Computed values

Calculations on Zn2Ge3Sn3O8 (space group P4mm) with HSE yield a theoretical band gap of 1.50 eV. Experiment gives Li2CO3 (C2/c) an optical gap of 7.5 eV (roughly, between 7.1 and 7.6 eV by the onset's assumed shape, at 295 K, by reflection electron energy loss spectroscopy). With HSE, we obtain for Li2CO3 (space group C2/c) a theoretical smallest direct gap of 7.274 eV. Calculations on a freestanding sheet of VOBr (strained +2% along both in-plane axes) with GGA-PBEsol yield a work function of 5.07 eV. With vdW-DF, we obtain for WMoPt3Al7 (space group P312) a density of states within about 0.4 eV of the Fermi level of 0.430 states/eV per atom. Calculations on CdZn2S2Se (space group Imm2) with PET-MAD-S 1.6 (machine-learned potential) yield an energy of formation of -0.90 eV/atom. As measured, unstrained Se (trigonal, P3121) has a hole mass of 1.4 m_e (density-of-states). With optB88-vdW, we obtain for t-Se (+2% [0001] uniaxial strain, lateral dimensions fixed) a hole mass (harmonic mean over directions) of 0.288 m_e, an energy relative to the unstrained cell of 2.593 meV/atom and a uniaxial stress, positive in tension of 1.685 GPa. Calculations on a freestanding sheet of VSnSe4 (uniaxially strained in-plane by -1%, normal to a shortest lattice vector) with GGA-PBEsol yield a density of states within about 0.2 eV of the Fermi level of 0.483 states/eV per atom, an energy relative to the unstrained cell of 0.921 meV/atom and a uniaxial stress, positive in tension of -0.671 N/m. Calculations on TaNbCN (space group Pmm2) (+1% [010] uniaxial strain) with PET-OMat-S (machine-learned potential) yield a volume of 11.4 Å³/atom. With MACE-MPA-0 (machine-learned potential), we obtain for Cd2SnGeO6 (space group R3) a shear modulus (Hill average) of 43.36 GPa, a Young's modulus (Hill average) of 117.4 GPa, an elastic constant C11 of 252.6 GPa, an elastic constant C12 of 123.1 GPa, an elastic constant C13 of 75.44 GPa and an elastic constant C33 of 179.2 GPa. As measured, KBr (Fm-3m) at ambient pressure has an electron mass of 0.7 m_e (polaron, cyclotron resonance). Calculations on rock-salt KBr (space group Fm-3m) (at 2 gigapascals) with GGA-PBE yield a mean electron mass of 0.37 m_e. With GGA-PBEsol, we obtain for Sc2Y2AlN5 (space group R3m) ((0001) in-plane biaxial strain of +1.5%) (remark: doubtful: the gap is so narrow that the bands may be crossed or inverted) a theoretical band gap of 0.07 eV. Calculations on Ga2B2PSb3 (space group R3m) with GGA-PBE yield a density of states within about 0.2 eV of the Fermi level of 0.077 states/eV per atom.